- C₇H₅Bi in Pc: r2SCAN+D3(BJ) calculated bandgap 1.41 eV
- Ni₃Te₄ in R3̄m: r2SCAN+rVV10 calculated bandgap 0.00 eV
- AgRh₂ in P3̄m1, at the lattice parameters of Rh₂Pd: vdW-DF2 calculated bandgap 0.00 eV
- Cd₃MgS₂Se₂ in R3m: HSE06 hybrid DFT calculated bandgap 1.95 eV
- CsHgN3O6 in R3: WC calculated bandgap 1.38 eV
- β-beryllium oxide, +1% equibiaxial strain in (100): HSE06 hybrid DFT calculated bandgap 9.04 eV [expt.: unstrained BeO (wurtzite, P63mc): band gap 10.6 eV]
- MgMnCu4Zn2 in P4/mmm, +3% biaxial strain in the (100) plane, other dimensions held: PBEsol+DMFT calculated bandgap 0.00 eV
- Pt3Ni3Cd2 in Pmmm, no spin: HSE06 hybrid DFT calculated bandgap 0.00 eV
- BiIn₄Te₃ in I4/mmm: HISS calculated bandgap 0.00 eV
- Mg3Zn3Se4Te2 in P3m1: AM05 calculated bandgap 0.87 eV
- FeLa₂LiO₆ in R3̄, under uniaxial strain of +1.5% in the [0001] direction, other dimensions fixed: HISS (remark: not the ground state) calculated bandgap 3.02 eV
- Pd₈TaZr in Cmmm: WC calculated bandgap 0.00 eV